Computed values

| Formula | Space group | Case | Method | Remark | Result | observed |
|---|---|---|---|---|---|---|
| θ-Al₂O₃ | - | neutral fluorine interstitial, supercell of 30 atoms | revPBE | - | theoretical widest gap near the Fermi level 4.419 eV; theoretical gap between filled and empty levels 0.000 eV | undoped Al2O3 (θ, C2/m): band gap = 7.4 eV |
| trigonal Zn₃SSeTe | No. 156 | - | Stillinger-Weber (force field) | without LO-TO splitting | highest zone-center phonon 422 cm⁻¹ | - |
| cubic scandium cobalt telluride (ScCoTe) | No. 216 | - | r2SCAN | - | theoretical band gap 1.0 eV | - |
| Sc3In2N5 | C2/m | - | HSE06 | - | theoretical widest gap near the Fermi level 2.567 eV; theoretical gap between filled and empty levels 2.567 eV | - |
| orthorhombic nickel platinum palladium silicide (Ni₂PtPd₃Si₃) | No. 38 | - | r2SCAN | - | density of states within about 0.4 eV of the Fermi level 0.236 states/eV per atom; energy of mixing from PtPdSi and NiPdSi in the Amm2 structure 24.80 meV/atom | - |
| Ru2CoAl3 | Cmmm | - | rev-vdW-DF2 | - | density of states within about 0.2 eV of the Fermi level 0.732 states/eV per atom | - |
| orthorhombic lithium vanadium aluminum oxide (Li₂VAlO₄) | No. 59 | - | PBE0 | - | theoretical gap between filled and empty levels 3.457 eV; largest spin moment on one atom 1.462 μB | - |
| monoclinic SiGe | No. 8 | neutral silicon interstitial, 36-atom supercell, Ge-rich conditions | r2SCAN | doubtful: it includes the strain energy of another functional's geometry | formation energy 4.4 eV | - |
| rhombohedral AgBiSeTe | No. 160 | neutral bismuth on the silver site, 28 atoms per supercell, pure elements as reference | LDA | - | formation energy 0.6 eV | - |
| lithium niobium oxide (LiNbO₃) | - | (101̄1)-cut slab, thickness of about 9 Å, with substitution of the outermost O by S | optB88-vdW | - | electron affinity 4.5 eV | - |
| r-BN | - | free-standing 2D crystal, 2L | PBE0@PBE | - | theoretical smallest direct gap 6.659 eV | BN (hexagonal (h-BN), P63/mmc): smallest direct gap = 6.45 eV (film, doped, 300 K, photocurrent excitation spectroscopy) |
| (112̄0)-oriented rhombohedral Zr₄C₃N surface | No. 166 | 8.3 Å thick film | r2SCAN | - | work function 3.3 eV | - |
| Zr | - | (11-20) film, about 8 Å thick, with Sc for the outermost Zr | PBEsol | - | work function 3.1 eV | - |
| orthorhombic yttrium gallium aluminum nitride (YGa₂AlN₄) | No. 35 | - | PBE | - | volume 13 Å³ per atom | - |
| (112̄0)-oriented trigonal C₂Si surface | No. 156 | 8.8 Å thick film | PBEsol | - | electron affinity 4.9 eV | - |
| trigonal TiPI | No. 156 | free-standing 2D crystal, 4L | PBE+D3(BJ) | - | theoretical band gap 0.0 eV | - |
| trigonal Ge₄Si₃C | No. 156 | - | LDA | - | density of states within about 0.4 eV of the Fermi level 0.132 states/eV per atom | - |
| Co-Al compound CoAl | - | (100)-cut slab, approximately 8 Å thick, indexed in the ordered unit cell, with Ge on the outermost Al sites | LDA | - | density of states within about 0.2 eV of the Fermi level 1.111 states/eV per atom; spin polarisation near the Fermi level -36.96 %; largest spin moment on one atom 0.912 μB | - |
| rhombohedral SiGe₇ | No. 160 | neutral germanium-site vacancy (site 1 of 3), biaxially strained by +1.6% in the (111) plane, supercell of 32 atoms, silicon-rich | PBEsol | - | formation energy 2.8 eV | - |
| Y₂C₂IBr | - | chlorine replacing bromine in a sheet, sublattice concentration 1/4 | vdW-DF2 | - | substitution energy -0.5 eV | - |
| Li2ZrTeO6 | R3 | neutral Li vacancy (site 1 of 2), 40-atom cell | PBEsol | - | net spin moment of the cell 0.999 μB; largest spin moment on one atom 0.100 μB | - |
| monoclinic Ti₃CN₂ | No. 12 | neutral carbon-site vacancy, supercell of 30 atoms | r2SCAN | - | density of states within about 0.4 eV of the Fermi level 0.341 states/eV per atom | - |
| BaSbO2Cl | Cmcm | - | PBEsol | - | static dielectric constant 11 | - |
| gallium aluminum arsenide (GaAlAs₂) | - | (112̄0)-cut slab, t_film ≈ 8 Å, surface ∥ parent {110}_cubic, outermost As → Sb | LDA | - | ionization energy 4.8 eV | - |